First-principles data

formula	symmetry	functional	remark	theoretical E_gap [eV]	measured
cubic K₂SiH₆	-	G0W0 with spin-orbit coupling	-	4.82	-
tetragonal LiVN₂	I4̄2d	HSE06	-	2.26	-
monoclinic Ca₂AlNbO₆	P2₁/c	HSE06	-	5.10	-
trigonal CaMg₅Sb₂As₂	P3̄m1	HSE06	-	1.05	-
rhombohedral Na₂BiCuCl₆	R3	r²SCAN+rVV10	-	2.47	-
orthorhombic ScRhSn	Pnma	PBE	-	0.00	-
orthorhombic RbCuSc₂Se₄	Cmcm	r²SCAN+rVV10	-	0.83	-
BaZnAsH	P-3m1	HSE06+D3	-	1.41	-
tetragonal RbCd₄As₃	P4/mmm	HSE06	-	0.62	-
monoclinic NaAsS₂	Pm	DD-RSH-CAM with spin-orbit coupling	-	0.91	NaAsS2 (P21/c): band gap 2.23 eV
monoclinic Cs₁₀Zr₅AsF₂₇	Cm	r2SCAN	-	1.63	-
rhombohedral NaAgPb₂Cl₆	R3	r²SCAN+rVV10	-	3.12	-
orthorhombic NaGeI₃	Cmc2₁	r²SCAN+rVV10	-	2.16	-
monoclinic NaScTi₂O₆	P2₁/m	HSE06	-	4.26	-
CsYHgSe3	Cmcm	HSE06	-	2.36	band gap 2.54 eV (single crystal, (001) face, single-crystal optical absorption)
Hf2SeBr5	Amm2	r²SCAN+rVV10	-	0.00	-
tetragonal W(PO₄)N	P4mm	r2SCAN	-	2.46	-
tetragonal Ba₂NbO₂F₃	I4̄m2	r²SCAN+rVV10	-	0.00	-
tetragonal PdCuH₂	P4/mmm	r2SCAN	-	0.00	-
hexagonal Sr₂SnCl₆	P6̄2m	r²SCAN+rVV10	-	3.57	-
rhombohedral Tl₂CaO₂	R3̄m	HSE06	-	2.40	-
orthorhombic OsPdAs₄	Fdd2	r²SCAN+rVV10	-	0.39	-
beta-Rb₂C₂O₄	-	HSE06	-	4.75	-
monoclinic IrSbS	P2₁/c	HSE06	-	1.36	-
rock-salt BeO	-	HSE06	-	10.39	BeO (wurtzite, P63mc): band gap 10.6 eV
Hf2NbHS6	R3m	r²SCAN+rVV10	-	1.04	-
rhombohedral PbMo₂S₄	R3̄m	r2SCAN	-	0.00	-
Na2(BF4)(BH4)	Amm2	HSE06	-	7.57	-
MgGeO3	Pna21	DD-r²SCANH with spin-orbit coupling	-	6.34	MgGeO3 (Pbca): optical gap 5.68 eV (polycrystal, 295 K, diffuse reflectance)
rhombohedral BP	R3m	PBE0	-	2.67	BP (zinc blende, F-43m): band gap 2.0 eV
rhombohedral Ba₂NdSbO₆	R3̄	HSE06	4f levels left out	5.73	-
tetragonal ZrNb₃	P4/nmm	PBEsol	-	0.00	Zr0.25Nb0.75 (alloy): band gap 0 eV (metallic, no gap)